Compound	Space group	Theory	Calculated band gap [eV]	experimental value
LiZn2ScS4	P3m1	DFT-HSE06	1.89	-
Be$_2$B$_6$O$_{11}$	P-1	DFT-r2SCAN	7.29	-
lanthanum silver magnesium selenide (La$_2$Ag$_2$MgSe$_5$)	C2/m	r²SCAN+rVV10	1.15	-
LaFe$_2$GeC	Cmcm	DFT-r2SCAN	0.00	-
TiGeMoO$_6$	Pmn2$_1$	r²SCAN+U	1.29	-
potassium copper antimonide (K$_3$CuSb$_2$)	P2$_1$	DFT-HSE06	1.26	-
beta-Fe$_2$O(PO$_4$)	-	DFT-HSE06	0.00	-
bismuth manganese fluoride (BiMnF$_6$)	P-1	r²SCAN+U+rVV10	1.68	-
Y$_4$As$_2$Se$_3$	C2/m	r²SCAN+rVV10	0.47	-
pyrochlore Bi$_2$Zr$_2$O$_7$	-	DFT-HSE06	4.03	Bi2Zr2O7 (defect fluorite, Fm-3m): band gap 2.27 eV (powder, UV-Vis-NIR diffuse reflectance)
intermetallic NaCdBi	F-43m	r²SCAN+rVV10	0.00	-
beryllium mercury zinc phosphide (Be$_4$HgZnP$_4$)	P-4m2	DFT-HSE06	0.44	-